the RPA on the bulk modulus (on r²SCAN's orbitals) gives YMgAu (P-62m) a bulk modulus K calculated within the RPA of 81.4 GPa. DFT (r²SCAN) predicts that SnVO4 (Cmmm) (start: r²SCAN) has a starting DFT (r2SCAN) gap for G0W0 of 0.58 eV. r²SCAN+rVV10 predicts that Sr2Se3 (P-1) has a magnetic moment of 0.0 μB/atom. r²SCAN predicts that a (10-11) slab of LiAgI2 (P3m1) has a surface energy σ of 0.2 J m⁻². r²SCAN+rVV10 predicts that the (021) surface of CdSnSbP (Cc) has a surface energy σ of 0.6 J m⁻². PBEsol+DMFT at 600 K with a fixed double counting, paramagnetic predicts that NiFeS4 (P21/c) has a DMFT gap in the paramagnetic phase of 0.0 eV, a DMFT quasiparticle mass enhancement m*/m_b of 2.05, a DMFT Sommerfeld coefficient C_el/T per formula unit of 18.6 mJ/(mol K²), a largest equal-time local moment along one axis in DMFT of 1.50 μ_B and a maximum single-axis long-lived local moment of the paramagnetic phase from DMFT of 0.61 μ_B. r²SCAN+DMFT at 600 K with a fixed double counting gives Zr2Mo2C3 (C2/m) a magnetic-ion share of the DMFT DOS at the gap edge where that share is smaller (0 if gapless or if a wide band sets the gap) of 0.00 %. r²SCAN gives FeSn (P4/mmm) a maximum atomic magnetic moment μ_max of 2.37 μ_B, a J_s of 0.00 T, an absolute DOS spin polarization at E_F of 0.00 % and an energy of the lowest non-ferromagnetic order relative to the ferromagnetic state of -89 meV per magnetic atom. Measurements on FeSn (B35, P6/mmm) find an ordered moment of 1.5 μB (for Fe, 77 K). r²SCAN+rVV10 gives anti-Ruddlesden-Popper Ca4Sb2O a bulk modulus of 55 GPa. r²SCAN predicts that LiMnGe (F-43m) has an enthalpy of formation of -0.2 eV atom⁻¹. HSE06 gives Sr2(CN2)Cl2 (C2/m) a computed E_gap of 5.5 eV. HSE06 gives Cs3OBr (P63/mmc) a computed E_gap of 2.9 eV. r²SCAN predicts that Sr4Zn3Si (Pmm2) has an enthalpy of formation of -0.3 eV atom⁻¹. r²SCAN+rVV10 predicts that LaO(O2) (Cmcm) has a maximum atomic magnetic moment μ_max of 0.33 μ_B, a J_s of 0.00 T and an energy of the lowest non-ferromagnetic order relative to the ferromagnetic state of -1 meV per magnetic atom. r²SCAN gives MnPd3Zn12 (P4/mmm) a volumetric mass density of 8.67 g/cm3, an E_hull (compound itself excluded from the hull) of 20 meV per atom, a cohesive energy (E_coh) of 2.36 eV atom⁻¹ and a density of states at the Fermi level of 0.31 per eV per atom. GGA-PBEsol predicts that Li6OsN4 (P42/nmc) has an enthalpy of formation of -0.5 eV atom⁻¹. derived from diffusion Monte Carlo on cohesion (with LDA's fixed nodes) and from the RPA on formation and cohesion (on r²SCAN's orbitals) gives ordered LiTe0.5S1.5 (P21/c) a RPA underestimation of the cohesive energy of 0.10 eV atom⁻¹. DD-r²SCANH with spin-orbit coupling gives RbLiPbO3 (P21/m) a DD-r²SCANH E_g(min. direct) − E_g(fundamental) of 0.17 eV. r²SCAN predicts that Cs2V5O13 (I4mm) has a magnetic moment of 0.0 μB/atom. r²SCAN gives TiCoPt (Pmmn) a volumetric mass density of 11.49 g/cm3, an E_hull (compound itself excluded from the hull) of 52 meV per atom, a cohesive energy (E_coh) of 5.65 eV atom⁻¹ and a density of states at the Fermi level of 0.56 per eV per atom. AFQMC on cohesion (against r²SCAN+rVV10) predicts that BaCdPF (P4/nmm) has a cohesive energy correction ΔE_coh from AFQMC of -0.23 eV atom⁻¹. HSE06 predicts that Cd3Al2Se6 (R3) has a computed E_gap of 2.4 eV. r²SCAN predicts that a (0001) slab of Mn2Ti3Sn(PO4)6 (R3) has a surface energy σ of 0.7 J m⁻². r²SCAN gives parascandolaite (KMgF3) a volume per atom of 13 Å^3/atom. When it is measured, the volume is 12.70 Å³/atom (diffraction). r²SCAN gives Ti2MoAu (Fm-3m) an enthalpy of formation of -0.3 eV atom⁻¹. HSE06 gives Pt5InP (P4/mmm) a computed E_gap of 0.0 eV. a learned potential, at 300 K with vibrations, on a structure that the potential relaxed and DFT didn't predicts that corundum-type Ti2O3 (R-3c) has a mean atomic volume at T = 300 K from a machine-learned force field with lattice vibrations of 10.40 Å^3/atom. Experiment gives Ti2O3 (R-3c) a volume of 10.44 Å³/atom (diffraction). r²SCAN gives Ba2CuO2Se (P4/mmm) a maximum atomic magnetic moment μ_max of 0.47 μ_B, a J_s of 0.00 T, an absolute DOS spin polarization at E_F of 0.00 % and an energy of the lowest non-ferromagnetic order relative to the ferromagnetic state of -47 meV per magnetic atom. r²SCAN predicts that V3S (P42/nbc) has a magnetic moment of 0.0 μB/atom. r²SCAN predicts that MnGaGe (P4/nmm) has a volumetric mass density of 6.75 g/cm3, an E_hull (compound itself excluded from the hull) of 41 meV per atom, a cohesive energy (E_coh) of 3.43 eV atom⁻¹ and a density of states at the Fermi level of 0.43 per eV per atom. r²SCAN+U predicts that NiF3 (R-3) has a volume per atom of 11 Å^3/atom. r²SCAN gives the (12-38) surface of V3Ru4Si (R-3m) an electron work function of 4.2 eV.